Computed values

formula	symmetry	case	expt.	theory	remark	result
orthorhombic PdHgO2	Pmna	-	-	DFT (PBEsol)	doubtful: the gap is so narrow that the bands may be crossed or inverted	calculated min. direct gap 0.044 eV
YNi2Ge2	I4/mmm	-	-	DFT (PBE)	-	density of states within about 0.2 eV of the Fermi energy 0.671 states/eV per atom
GaAlP2	P3m1	-	-	DFT (LDA)	-	static relative permittivity 11.5
orthorhombic SiGe	Amm2	+2.4% biaxial strain in (100), no Poisson relaxation	Si0.5Ge0.5 (alloy, amorphous): optical gap 1.45 eV (film, hydrogenated a-Si,Ge:H, about 50 at.% Ge, glow discharge, Tauc plot)	PBE0	-	calculated electronic band gap 1.35 eV
orthorhombic AgCsCl2	-	-	volume 29.84 Å³/atom (diffraction)	DFT (PBE)	-	atomic volume 31.5 Å3/atom
tetragonal SnHf2SiO8	I-4m2	-	-	DFT (PBE)	-	elastic constant C44 58.88 GPa
HfO2	P3221	-	-	SCAN	doubtful: it includes the strain energy of another functional's geometry	energy difference ΔE vs. the rutile-type polymorph 358.0 meV per atom
orthorhombic SnZn2CdSe2Te2	Cmm2	-	-	SevenNet-0+D3(BJ) (machine-learned potential)	doubtful: it relaxed to a cell whose proportions differ from the given one's by over 8%	lowest zone-centre optic mode frequency (negative when imaginary) 25.45 cm-1